Computed values

- HgPF6Br in P1, two-dimensional crystal, N = 2 layers: vdW-DF3-opt2 (remark: doubtful) E_vac − E_VBM 10.2 eV
- Sr2CaBN3 in P4/mmm, (1 1 0) slab, slab thickness = 10.4 Å: r²SCAN+SOC E_vac − E_VBM 2.7 eV
- BiSbS3 in C2/m, two-dimensional crystal, N = 2 layers: PBEsol+D3(BJ) E_vac − E_VBM 5.9 eV
- MgCdZnSe3 in P3m1, (11-20) slab, slab thickness = 4.2 Å: HSE E_vac − E_VBM 6.6 eV
- BaAgInP2 in C2/m, (1 1 0) slab, slab thickness = 8.1 Å: r²SCAN E_vac − E_VBM 3.5 eV
- Al2NP in Cm, (0 1 0) slab, slab thickness = 5.2 Å: HISS E_vac − E_VBM 6.0 eV
- ScSCl in Pmmn, two-dimensional crystal, layer count 1: LDA E_vac − E_VBM 6.9 eV
- InSiS3, sheet: HSE12 E_vac − E_VBM 6.9 eV
- ZrS2 in Fd-3m, (0 0 1) slab, slab thickness = 12.9 Å: LDA E_vac − E_VBM 6.1 eV [measured: ZrS2 (P-3m1): ionisation energy = 6.9 eV (single crystal, (001) face, photoemission threshold)]
- ZrTiSnS6, two-dimensional crystal: r²SCAN E_vac − E_VBM 6.8 eV
- ordered Cd0.2Zn0.8Se0.8Te0.2 in Imm2, (0 1 0) slab, slab thickness = 8.2 Å: EV93 E_vac − E_VBM 4.7 eV
- Rb2MgCl2Br2 in I4/mmm, (1 0 0) slab, slab thickness = 7.5 Å: GGA-PBEsol E_vac − E_VBM 5.6 eV
- wurtzite CdSe in P63mc, (10-10) surface, 3.7 Å film: GGA-PBEsol E_vac − E_VBM 5.6 eV [measured: CdSe (wurtzite, P63mc): ionisation energy = 6.62 eV (photothreshold)]
- Li2ZnGeO4 in Pmn21, (1 1 0) slab, slab thickness = 8.2 Å: vdW-DF2 E_vac − E_VBM 6.5 eV
- Ga2AlBAs4 in R3m, (11-20) slab, slab thickness = 3.9 Å: BEEF-vdW E_vac − E_VBM 5.6 eV
- ZnTe in R-3m, two-dimensional crystal, N = 2 layers: mTASK E_vac − E_VBM 5.3 eV [measured: ZnTe (cubic): ionisation energy = 5.76 eV (298 K, photoelectric threshold)]
- ordered Sb2SSe0.5Te1.5 in Cm, two-dimensional crystal, N = 2 layers: r²SCAN+D3(BJ) (remark: doubtful) E_vac − E_VBM 6.0 eV
- ordered Ga0.6Al0.4As0.6Sb0.4 in Cm, (0 1 0) slab, slab thickness = 4.1 Å: HISS+SOC E_vac − E_VBM 5.8 eV
- Ga3TeSeS, two-dimensional crystal: GGA-PBEsol (remark: doubtful) E_vac − E_VBM 5.2 eV
- PbFAt in P4/nmm, two-dimensional crystal, N = 2 layers: rev-vdW-DF2 E_vac − E_VBM 6.1 eV
- wurtzite-derived BeSiN2, (1 0 0) slab, slab thickness = 12.4 Å: r²SCAN E_vac − E_VBM 5.9 eV
- InSbTe2 in R3m, (11-20) surface, 10.7 Å film: r²SCAN E_vac − E_VBM 4.4 eV
- LaTaN2O in P21/m, (010) surface, 5.8 Å film: r²SCAN+D3(BJ)-ATM E_vac − E_VBM 4.3 eV
- HgGaTeI in P3m1, sheet, 1 layer: HSE06+D3 (remark: doubtful) E_vac − E_VBM 6.0 eV
- ScCuSSe in C2/m, (100) surface, 12.4 Å film: vdW-DF3-opt1 E_vac − E_VBM 4.9 eV
- Ba2Si3O8 in P21/c, (1 0 0) slab, slab thickness = 12.4 Å: PBEsol+D3(BJ) E_vac − E_VBM 5.4 eV
- AgIn2AsSe2 in I-4m2, (1 0 0) slab, slab thickness = 4.3 Å: r²SCAN+D3(BJ)-ATM E_vac − E_VBM 4.8 eV
- CaBi2O4 in Fdd2, (0 1 0) slab, slab thickness = 14.9 Å: HSE E_vac − E_VBM 5.2 eV
- CsRbO in R3m, (11-20) slab, slab thickness = 6.2 Å: MGGAC E_vac − E_VBM 2.2 eV
- ordered Sn0.25Ge0.75Se0.75Te0.25 in Cm, (0 1 0) slab, slab thickness = 10.1 Å: GGA-PBEsol E_vac − E_VBM 4.7 eV
- In2AlAs3 in Cmc21, (110) surface, 12.4 Å film: GGA-PBEsol E_vac − E_VBM 5.2 eV
- ordered AgCl0.5Br0.5 in Fmm2, (1 0 0) slab, slab thickness = 16.8 Å: AM05 E_vac − E_VBM 6.0 eV